Calculated properties

Formula	Space group	Case	expt.	Functional	V/N [A^3/atom]
ScClI₂	Cm, No. 8	-	-	PET-OMat-S+D3(BJ) (machine-learned potential)	40
CsNCO	R3m, No. 160	-	-	PBE0	28
1T-VSe2	P-3m1	-1% uniaxial strain along [0001]	-	r2SCAN+D3(BJ)	20
CdZnSSe	Pmm2, No. 25	+2.4% (001) biaxial strain	-	optB86b-vdW	24
MgGaP	P4/nmm, No. 129	-	-	PET-OMAD-S (machine-learned potential)	19
CsTbS₂	P6₃/mmc, No. 194	-	-	PBEsol	28
BaCaAuAg	F4̄3m, No. 216	-	-	HSE06	30
Co₆Zn₃Si₂Ge	Cmmm, No. 65	-	-	OFR2	11
Tl₂ZrF₆	P3̄m1, No. 164	-	-	r2SCAN	17
NbNi₅	F4̄3m, No. 216	pressure: 2 GPa	-	r2SCAN	11
Cd6Be2Se5Te3	P3m1	-	-	PBEsol	27
Ti₂SiN	R3̄m, No. 166	-	-	PET-OMAD-S (machine-learned potential)	12
B2 VRu	Pm-3m	-	volume 13.37 Å³/atom (diffraction)	HISS	13
BS	R3m	-	-	r2SCAN+rVV10	14
TiAg₂Au	I4/mmm, No. 139	-	-	WC	17
In₃AlSb₂Te₆	C2/m, No. 12	-	-	r2SCAN	31